Computed values

At the PBE level, tetragonal BaSnO2S (P4/mmm) shows a bulk modulus of 87 GPa.
At the PET-MAD-S 1.6 (machine-learned potential) level, orthorhombic magnesium silicon arsenide (MgSiAs2) (Pna2_1) shows a bulk modulus of 61 GPa.
At the MACE-MPA-0 (machine-learned potential) level, B2 TiCo (Pm-3m) shows a bulk modulus of 163 GPa. In the lab, it shows a bulk modulus of 154 GPa.
At the MACE-MPA-0 (machine-learned potential) level, Ti3VSi4 (Pmmm) shows a bulk modulus of 138 GPa.
At the PBEsol level, LaYAl2O6 (Fm-3m) shows a bulk modulus of 212 GPa.
At the LDA level, SrPbSe2 (R-3m) (on the lattice of CaPbSe2) shows a bulk modulus of 76 GPa.
At the PBEsol level, orthorhombic La2Al3In (Pmm2) shows a bulk modulus of 65 GPa.
According to PET-OMat-S (machine-learned potential), hexagonal Sr2AgAuP2 (P-6m2) has a bulk modulus of 60 GPa.
According to r²SCAN, 2H-silicon carbide has a bulk modulus of 228 GPa. When SiC (phase not stated) is measured, the bulk modulus is 227 GPa.
At the PET-OMat-S (machine-learned potential) level, orthorhombic FeAuNi2 (Pmma) shows a bulk modulus of 159 GPa.
According to PBEsol, In2ScGaO6 (P-6m2) (on the lattice of In2ScAlO6) has a bulk modulus of 195 GPa.
According to PBE, tetragonal NbSiC2 (P-4m2) has a bulk modulus of 187 GPa.
At the PET-MAD-S 1.6 (machine-learned potential) level, orthorhombic HfTiB2 (Pmc2_1) shows a bulk modulus of 162 GPa.
At the PET-OMAD-S (machine-learned potential) level, beta-MoSi2 (P6222) shows a bulk modulus of 202 GPa. As measured, MoSi2 (tetragonal, I4/mmm) has a bulk modulus of 193.5 GPa (about 96% dense, 6.041 g/cc).
According to SevenNet-0 (machine-learned potential), cubic iron (Fe) (Fm-3m) has a bulk modulus of 36 GPa. Experimentally, Fe (Im-3m) has a bulk modulus of 169.8 GPa (293 K, soft iron).
At the MACE-MPA-0+D3(BJ) (machine-learned potential) level, SiO2 (Fd-3m) shows a bulk modulus of 148 GPa. In experiments on SiO2 (amorphous), the bulk modulus is 36.5 GPa (isothermal).
According to PBEsol, hexagonal LuH2Cl (P6/mmm) has a bulk modulus of 67 GPa.
At the PBEsol level, WC-type tantalum carbide shows a bulk modulus of 310 GPa. As measured, TaC (Fm-3m) has a bulk modulus of 344 GPa (room-temperature experiment of Brown et al. 1966).
According to LDA, cubic manganese (Mn) (Im-3m) (remark: not the ground state; doubtful) has a bulk modulus of 328 GPa. As measured, Mn (I-43m) has a bulk modulus of 131 GPa (powder, X-ray diffraction in a diamond anvil cell to 42 GPa).
At the EAM (force field) level, aluminum (Al) shows a bulk modulus of 81 GPa. Experimentally, it has a bulk modulus of 75 GPa (293 K).
According to PET-OMAD-S (machine-learned potential), ScBN2 (P4/mmm) has a bulk modulus of 233 GPa.
At the MACE-MPA-0+D3(BJ) (machine-learned potential) level, orthorhombic KScHf2O6 (Amm2) shows a bulk modulus of 141 GPa.
At the MACE-MPA-0 (machine-learned potential) level, trigonal V2NbC3 (P-3m1) shows a bulk modulus of 322 GPa.
According to PBE, iridium (Ir) has a bulk modulus of 351 GPa. Measurements on it find a bulk modulus of 371 GPa (polycrystal, 298 K).